Calculated properties

At the optPBE-vdW level, BaAuIn₃ [I4mm, #107] (+1% biaxial strain parallel to (110)) shows a density of electronic states g(E) within roughly 0.2 eV on either side of the Fermi level of 0.434 states/eV per atom, a strain energy per atom of 1.182 meV per atom and a mean in-plane normal stress in the tension-positive convention of 0.701 GPa.

At the HSE level, BeCN₂ [I-4m2, #119] shows a calculated smallest valence-to-conduction band gap at the same k-point of 5.499 eV.

At the HISS level, ordered W₀.₅Mo₀.₅N [Amm2, #38] shows a calculated energy gap of 0.00 eV.

According to AM05, Sc₂MnCo₂Sn [P-3m1, #164] has a density of electronic states g(E) within roughly 0.2 eV on either side of the Fermi level of 0.797 states/eV per atom, a spin polarization near the Fermi level of -19.48 % and a maximum local spin moment of 3.170 μ_B.

According to GGA-PBEsol, TaW₂NbP₄ [P-6m2, #187] (remark: without LO-TO splitting) has an ω_max(Γ) of 442 1/cm.

According to GGA-PBEsol, MgCd2O3 [Cc] (remark: doubtful) has a static dielectric constant of 10.1.

At the GGA-PBEsol level, Mg3Hf3Cu3ZnIn2 [Imm2] shows a ΔH_f of -0.09 eV atom⁻¹.

At the HISS+SOC level, MgAu₂Al [Cm, #8] shows a calculated energy gap of 0.00 eV.

At the GGA-PBEsol level, ZnGePAs [R3m, #160] shows a density of electronic states g(E) within roughly 0.2 eV on either side of the Fermi level of 0.082 states/eV per atom, a modulus of rigidity (Hill average) of 37.13 GPa, a Hill-averaged Young's modulus of 94.75 GPa, an elastic tensor component C11 of 132.7 GPa, an elastic tensor component C12 of 57.95 GPa and an elastic tensor component C13 of 30.61 GPa.

At the GGA-PBEsol level, KCuTe [P63/mmc] (remark: without LO-TO splitting) shows an ω_max(Γ) of 186 1/cm.

At the PET-OMAD-S+D3(BJ) (machine-learned potential) level, ordered Mg₀.₅Zn₀.₅Te [P-4m2, #115] (-2.25% biaxial strain parallel to (001)) shows a strain energy per atom of 4.511 meV per atom and a mean in-plane normal stress in the tension-positive convention of -1.122 GPa.

According to DFT-LDA, ordered Si₀.₈₇₅Ge₀.₁₂₅ [P-43m, #215] has a mixing energy relative to Ge and Si in the Fd-3m structure of 6.181 meV per atom.

At the GGA-PBEsol level, AlInN2 [Pmc21] (remark: without LO-TO splitting) shows an ω_max(Γ) of 708 1/cm.

At the MACE-MPA-0 (machine-learned potential) level, Ba₄Hf₃SnO₁₂ [P4/mmm, #123] shows an average volume per atom of 14.8 Å3/atom.

According to HSE, ScCuMnGe₂ [I-4m2, #119] (remark: doubtful) has an average volume per atom of 16.8 Å3/atom.

At the HSE level, Li₅NBr₂ [Immm, #71] shows a calculated smallest valence-to-conduction band gap at the same k-point of 3.434 eV.

At the GGA-PBEsol level, RbSe₃Br [R3m, #160] (remark: doubtful) shows a harmonic mean of the directional hole effective masses of 2.409 mₑ.

According to r²SCAN, Zn₃STe₂ [Cc, #9] has an average volume per atom of 25.2 Å3/atom.

At the r2SCAN+rVV10 level, Fe2Pt3Co [C2/m] shows a ΔH_f of -0.31 eV atom⁻¹.

At the MACE-MPA-0+D3(BJ) (machine-learned potential) level, silver antimony sulfide [Pnma, #62] shows a ΔH_f of -0.26 eV atom⁻¹. Measurements on AgSbS2 (phase not stated) find a formation enthalpy of -103 kJ/mol (298 K, EMF).

At the TPSS level, ordered ZrS₁.₅Se₀.₅ [Pm, #6] shows an electron effective mass of 0.58 mₑ.

At the GGA-PBEsol level, BaK₂HfSe₃S [P1, #1] shows a modulus of rigidity (Hill average) of 10.46 GPa, a Hill-averaged Young's modulus of 27.25 GPa, a Poisson's ratio (Voigt–Reuss–Hill average) of 0.302, a v_L (polycrystal) of 2.927 km/s and a speed of sound (shear waves, polycrystal) of 1.558 km/s.

According to PET-OMat-S+D3(BJ) (machine-learned potential), trigonal lithium niobate (+1% biaxial strain parallel to (0001)) has an average volume per atom of 10.9 Å3/atom. Measurements on unstrained LiNbO3 (R3c) find a volume of 10.61 Å³/atom (293 K, diffraction).

At the AM05 level, Fe₂CoPb [F-43m, #216] shows an average volume per atom of 13.5 Å3/atom.

At the DFT-LDA level, InGaS₂Se [Cmc2₁, #36] shows a calculated smallest valence-to-conduction band gap at the same k-point of 1.421 eV.

According to HSE, MgAlIn₂ [F222, #22] has a density of electronic states g(E) within roughly 0.4 eV on either side of the Fermi level of 0.359 states/eV per atom, a maximum zone-centre vibrational frequency of the computational cell of 201.3 1/cm and an excess enthalpy over a mechanical mixture of I4/mmm MgIn₃ and I4/mmm MgAl₃ of 61.49 meV per atom.

According to HSE, Ti6O [P-31m] (-1% uniaxial strain along [11-20]) has a calculated energy gap of 0.00 eV.

According to r2SCAN+SOC, ScTi₅ [P-62m, #189] has a ΔH_f of 0.03 eV atom⁻¹.

At the HSE level, Sc2S [P4/nmm] shows a wavenumber of the lowest-lying optical phonon at the Brillouin zone centre (negative if imaginary) of 121.3 1/cm.

According to r²SCAN, MgHfCu₂ [P4/mmm, #123] has a basal-plane resistivity scaling figure of merit (ρ_0λ) of 9.490 10⁻¹⁶ Ω m² and a ρλ figure of merit for c-axis transport of 10.51 10⁻¹⁶ Ω m².

At the r2SCAN+D3(BJ) level, 1T-HfTe2 [P-3m1] (at 0.5 GPa) shows a density of electronic states g(E) within roughly 0.2 eV on either side of the Fermi level of 0.175 states/eV per atom and a mean Fermi velocity ⟨v_F⟩ of 3.774 10⁵ m/s.

According to PBEsol+DMFT, Ni₂AgIn₃ [Cmmm, #65] has a calculated energy gap of 0.00 eV.